DFT results

In3GaP4 (P-43m) was studied in GGA-PBE (remark: without LO-TO splitting), where its highest Γ-point phonon frequency equals 318 cm^-1. rock salt PbSe was studied in revTPSS (remark: without LO-TO splitting), where its highest Γ-point phonon frequency equals 59 cm^-1. Experiment gives it a zone-centre TO phonon of 44 cm⁻¹ (NaCl type, 77 K). CaFCl (P63/mmc) ((11-20) plane strained biaxially by +2%) was studied in r²SCAN (remark: without LO-TO splitting), where its highest Γ-point phonon frequency equals 346 cm^-1. AgYSe2 (P3m1) was studied in SevenNet-l3i5 (machine-learned potential) (remark: without LO-TO splitting), where its highest Γ-point phonon frequency equals 189 cm^-1. K4ZnP2 (R-3m) was studied in GGA-PBEsol (remark: without LO-TO splitting), where its highest Γ-point phonon frequency equals 412 cm^-1. In experiments on it, the highest zone-centre phonon is 415 cm⁻¹ (powder, far-infrared absorption). GaSb-I ((001) plane strained biaxially by +4.5%) was studied in PW91 (remark: without LO-TO splitting), where its highest Γ-point phonon frequency equals 199 cm^-1. Experimentally, GaSb (F-43m) has a highest zone-centre phonon of 226 cm⁻¹ (by Raman scattering, on a bulk sample). Within GGA-PBE, ScAlN2 (P4/mmm) (+2% biaxial strain in the (110) plane) (remark: without LO-TO splitting) is found to have a highest Γ-point phonon frequency of 577 cm^-1. InY4AlN6 (P3m1) was studied in PET-OMat-S (machine-learned potential) (remark: without LO-TO splitting), where its highest Γ-point phonon frequency equals 724 cm^-1. Ga2SeS (R3m) was studied in PBE+D3(BJ) (remark: without LO-TO splitting), where its highest Γ-point phonon frequency equals 332 cm^-1. In experiments on GaSe0.5S0.5 (alloy, layered hexagonal, P63/mmc), the highest zone-centre phonon is 340 cm⁻¹ (Raman spectroscopy). YInN2 (P4/mmm) was studied in DFT-LDA (remark: without LO-TO splitting), where its highest Γ-point phonon frequency equals 472 cm^-1. rutile GeO2 (P42/mnm) (+1.6% strain along [100], no Poisson relaxation) was studied in GGA-PBE (remark: without LO-TO splitting), where its highest Γ-point phonon frequency equals 768 cm^-1. Measurements on unstrained GeO2 (rutile-type, P42/mnm) find a highest zone-centre phonon of 873 cm⁻¹ (300 K, micro-Raman spectroscopy). Within PET-MAD-S 1.6 (machine-learned potential), Sc2InB3N6 (Amm2) (remark: without LO-TO splitting) is found to have a highest Γ-point phonon frequency of 1404 cm^-1. Within MACE-MPA-0 (machine-learned potential), ScZnAlC2 (P-4m2) (at 8 GPa) (remark: without LO-TO splitting) is found to have a highest Γ-point phonon frequency of 601 cm^-1. Within PET-MAD-S 1.6 (machine-learned potential), Mg3SeTe2 (C2/m) (remark: without LO-TO splitting) is found to have a highest Γ-point phonon frequency of 301 cm^-1. Within GGA-PBEsol, Ti12Zn2TlSn (P-6m2) (remark: without LO-TO splitting) is found to have a highest Γ-point phonon frequency of 272 cm^-1. Pb2LaTaO6 (R-3) was studied in MACE-MPA-0+D3(BJ) (machine-learned potential) (remark: without LO-TO splitting), where its highest Γ-point phonon frequency equals 731 cm^-1. NaAuCl2 (P4/mmm) was studied in PET-OMat-S (machine-learned potential) (remark: without LO-TO splitting), where its highest Γ-point phonon frequency equals 218 cm^-1. Within MACE-MPA-0 (machine-learned potential), MgPbS2 (Pmmn) (remark: without LO-TO splitting) is found to have a highest Γ-point phonon frequency of 260 cm^-1. Sn3Sb (Pmmm) was studied in PET-OMat-S (machine-learned potential) (remark: doubtful; without LO-TO splitting), where its highest Γ-point phonon frequency equals 122 cm^-1. MoRu (P-6m2) (biaxially strained by +1.6% in the (0001) plane, cell otherwise fixed) was studied in PET-MAD-S 1.6 (machine-learned potential) (remark: without LO-TO splitting), where its highest Γ-point phonon frequency equals 131 cm^-1. Within PET-OMat-S (machine-learned potential), Pd2NiSi6 (I4/mmm) (remark: without LO-TO splitting) is found to have a highest Γ-point phonon frequency of 345 cm^-1. Within r²SCAN, HfSiO4 (P-6m2) (biaxially strained by +2% in the (10-10) plane, cell otherwise fixed) (remark: without LO-TO splitting) is found to have a highest Γ-point phonon frequency of 1121 cm^-1. In the lab, unstrained HfSiO4 (I41/amd) shows a highest zone-centre phonon of 1022 cm⁻¹ (powder, Raman spectroscopy). zinc blende BAs was studied in LAK (remark: without LO-TO splitting), where its highest Γ-point phonon frequency equals 702 cm^-1. In experiments on it, the highest zone-centre phonon is 698 cm⁻¹ (zinc blende, single crystal, 294 K, Raman spectroscopy). Within r²SCAN, InGaO3 (R3c) (remark: without LO-TO splitting) is found to have a highest Γ-point phonon frequency of 657 cm^-1.